[r2SCAN] ordered Cd0.5Hg0.5Te (P-4m2), at 4 GPa (remark: without LO-TO splitting): top optical phonon = 168 cm⁻¹
[PW91] Ba2RuNbO6 (P4/mmm): calculated band gap = 0.00 eV
[GFN1-xTB (tight binding)] TlTi5Se8 (C2/m) (remark: doubtful: it relaxed to a cell whose proportions differ from the given one's by over 8%): volume = 20.2 Å³ per atom [lab value: volume = 21.22 Å³/atom (diffraction)]
[PBEsol] Ge4S5TeSe2 (Cm): mean distance from the Ge site to its 6 nearest neighbours = 2.505 Å
[PBE] LaPb2TaO6 (R-3), +1.2% shear strain between [11-20] and [0001]: mean distance to the nearest neighbour = 2.170 Å, shortest distance from Ta to its first shell of neighbours = 2.015 Å, longest distance from Ta to its first shell of neighbours = 2.023 Å
[LDA] BAl3N4 (P-43m), at 4 GPa: volume = 8.9 Å³ per atom
[r2SCAN] TiSn3S3Se5 (P3m1), -0.5% biaxial strain in the (0001) plane: mean electron mass = 0.83 electron masses
[PBE] beta-antimony trioxide, +3% biaxial strain in the (001) plane: calculated smallest direct gap = 2.278 eV [lab value: unstrained Sb2O3 (orthorhombic, Pccn): optical gap = 3.3 eV]